Calculated properties

1. cubic MnGa4 (space group Im-3m, No. 229), +2% biaxial strain in the (001) plane: HISS theoretical band gap 0.00 eV; vs lab value: unstrained MnGa4 (Im-3m): band gap 0 eV (a metal, no gap)
2. tetragonal Hf2Ge (space group I4/mcm, No. 140), +4.5% uniaxial strain along [100], other dimensions held: DFT-PBEsol theoretical band gap 0.00 eV; vs lab value: unstrained Hf2Ge (I4/mcm): band gap 0 eV (metallic, no gap)
3. Mg2Hg2Se3Te (space group R3m): r2SCANh theoretical band gap 0.88 eV
4. V4PdZn (space group P4/mmm), on the lattice of V4NiZn: DFT-HSE06 theoretical band gap 0.00 eV
5. tetragonal MgBeHg2S4 (space group I-42m, No. 121): DFT-HSE06 theoretical band gap 2.12 eV
6. monoclinic ScSb2Se2S2Br (space group C2/m, No. 12): HSE06+D3(BJ) theoretical band gap 1.80 eV
7. KMgBi (space group P4/nmm), at 2 GPa: DFT-PBEsol theoretical band gap 0.69 eV; vs lab value: KMgBi (P4/nmm) at ambient pressure: band gap 0.02 eV (single crystal, 5.2 K, scanning tunnelling spectroscopy)
8. Sr3OS2 (space group P-3m1): DFT-HSE06 theoretical band gap 3.46 eV
9. HfMoGe (space group Pnma): DFT-HSE06 theoretical band gap 0.00 eV
10. WVGe (space group P4/nmm): DFT-PBEsol theoretical band gap 0.00 eV
11. cubic indium nitride: DFT-HSE06 theoretical band gap 0.48 eV; vs lab value: band gap 0.61 eV (zincblende, direct)
12. trigonal HfZrS2Te2 (space group P3m1, No. 156): DFT-HSE06 (remark: doubtful) theoretical band gap 0.26 eV
13. rhombohedral Mg4ZnO5 (space group R-3m, No. 166), at 3 GPa: DFT-HSE06 theoretical band gap 5.44 eV
14. rhombohedral MgCdZn3S5 (space group R3m, No. 160), +2% biaxial strain in the (0001) plane, other dimensions held: DFT-r2SCAN theoretical band gap 2.22 eV
15. GeSi7 (space group Cm): LC-ωPBE theoretical band gap 5.28 eV
16. orthorhombic Hf3NbN4 (space group Pmm2, No. 25): DFT-HSE06 theoretical band gap 0.00 eV
17. Mo2RuNi (space group Pmmm): DFT (LDA) theoretical band gap 0.00 eV
18. tetragonal Hf2ZrNbN4 (space group P4mm, No. 99): v2-sregTM theoretical band gap 0.00 eV
19. cubic TiNi2 (space group Fd-3m, No. 227), +1.6% uniaxial strain along [001]: DFT-HSE06 theoretical band gap 0.00 eV
20. half-Heusler TiPtGe, +0.75% uniaxial strain along [110]: evGW@r2SCAN theoretical band gap 1.38 eV
21. tetragonal KHI2 (space group I4/mcm, No. 140): DFT-HSE06 theoretical band gap 4.75 eV
22. tetragonal CuHg2GaSe4 (space group I-42m, No. 121): DFT-HSE06 theoretical band gap 0.53 eV
23. tetragonal In4AsPBi2 (space group I-4, No. 82), +1.5% biaxial strain in the (001) plane: sX-LDA theoretical band gap 0.00 eV
24. monoclinic LaIn2SbTe6 (space group Pm, No. 6): SCAN+rVV10 theoretical band gap 0.76 eV
25. GeSi3 (space group P3m1): ωB97X theoretical band gap 5.22 eV
26. hexagonal Pt3Rh (space group P-6m2, No. 187): DFT-HSE06 theoretical band gap 0.00 eV
27. RbMgAsBr5Cl (space group P1): DFT-HSE06 theoretical band gap 3.98 eV
28. ZrMo2O8 (space group Pmn21), +2% uniaxial strain along [001]: DFT-r2SCAN theoretical band gap 3.65 eV
29. hexagonal Mn3N (space group P6322, No. 182): optB88-vdW (remark: not the ground state) theoretical band gap 0.00 eV
30. orthorhombic CsLi3Cl4 (space group Cmmm, No. 65): DFT-HSE06 theoretical band gap 5.68 eV
31. tetragonal Ba2TaSnO6 (space group P4/mmm, No. 123): TASK theoretical band gap 0.00 eV
32. trigonal HgSnS (space group P3m1, No. 156): DFT-HSE06 theoretical band gap 0.00 eV